Simulation summary

[PBEsol] GaZr2Y (#63), (110)-oriented surface, film thickness 8.3 Å: theoretical Eg = 0.00 eV
[HSEsol+SOC] Sn3TiS3Se5 (#6): theoretical Eg = 0.69 eV
[PBEsol] SnV3 (#123), Pb dopant on a Sn site, 1-in-8 replacement: substitution energy E_sub = 1.26 eV
[r2SCAN] Ti5ZnSb2 (I4/mcm), (101) surface, 11.4 Å film: work function Φ = 3.76 eV
[PBEsol] PdRhBaSb2 (#129): density of electronic states g(E) within roughly 0.2 eV on either side of the Fermi level = 0.554 states/eV per atom
[HSE06] Pt2Ta3ZrGe4 (#8): ΔEf = -0.54 eV atom⁻¹
[LAK] Ti4GaC3 (P63/mmc): density of electronic states g(E) within roughly 0.4 eV on either side of the Fermi level = 0.234 states/eV per atom
[r2SCAN] Zr2N2O (#139), (100)-oriented surface, film thickness 8.0 Å: CBM depth below vacuum = 2.28 eV
[AM05] tetragonal diplatinum silicide, Mn dopant on a Pt site, 1-in-16 replacement (remark: doubtful: it includes the strain energy of another functional's geometry): substitution energy E_sub = 0.89 eV
[HISS] Cu2CeSi2 (#139), (100)-oriented surface, film thickness 6.0 Å: work function Φ = 4.06 eV
[LDA] Be2CdHgTe4 (I-4), neutral Hg vacancy, 40-atom cell, from the pure elements (remark: doubtful: it includes the strain energy of another functional's geometry): E_form = 2.39 eV
[SOGGA11] W2V2S7Se (P1), Sb substituting for V (site 1 of 2), 1 in 4: density of electronic states g(E) within roughly 0.4 eV on either side of the Fermi level = 0.347 states/eV per atom, spin polarization near the Fermi level = -2.94 %, net magnetic moment of the simulation cell (spin only) = 0.953 μB, maximum atom-resolved spin moment = 0.374 μB
[r2SCAN] Co4Zr2HfSi4 (#44): ΔEf = -0.78 eV atom⁻¹
[r2SCAN] FeIr4Co3 (I4/mmm), neutral Fe-on-Ir antisite, 32-atom cell: density of electronic states g(E) within roughly 0.4 eV on either side of the Fermi level = 1.114 states/eV per atom, spin polarization near the Fermi level = -13.16 %, maximum atom-resolved spin moment = 3.166 μB
[r²SCAN+D4] Ga2AlN2As (P3m1), Zn substituting for Al (3-fold site), 1 in 6: substitution energy E_sub = 0.50 eV
[MS2] Ga2TeSe (P3m1): theoretical lowest direct bandgap = 0.828 eV; vs experiment: GaTe0.5Se0.5 (alloy, monoclinic, C2/m): band gap 1.8 eV (nanostructure, photoluminescence)
[r²SCAN+rVV10] gamma2-Al8Mn5: density of electronic states g(E) within roughly 0.4 eV on either side of the Fermi level = 0.479 states/eV per atom, spin polarization near the Fermi level = -24.72 %, maximum atom-resolved spin moment = 3.375 μB
[HISS] 2H delafossite CuYO2, (11-20)-oriented surface, film thickness 8.8 Å: VBM depth below vacuum = 5.12 eV
[HSE06] iron trialuminide (#136): theoretical Eg = 0.65 eV
[r2SCAN] MgYIr4 (F-43m), neutral Y-on-Ir antisite, 24-atom cell: density of electronic states g(E) within roughly 0.4 eV on either side of the Fermi level = 0.671 states/eV per atom
[PET-MAD-S 1.6 (machine-learned potential)] ordered Ba0.5Sr0.5TiO3 (#44): V/N = 12.5 Å^3/atom
[SevenNet-l3i5+D3(BJ) (machine-learned potential)] CsBrClF (#186): V/N = 37.4 Å^3/atom
[r²SCAN+rVV10] cubic potassium bismuthide, neutral vacancy on the Bi sublattice, periodic cell with 32 atoms: net magnetic moment of the simulation cell (spin only) = 1 μB, maximum atom-resolved spin moment = 0.031 μB
[PBEsol] BaCuPS4 (I-4), (100) surface, 6.8 Å film: E_surf = 0.19 J m-2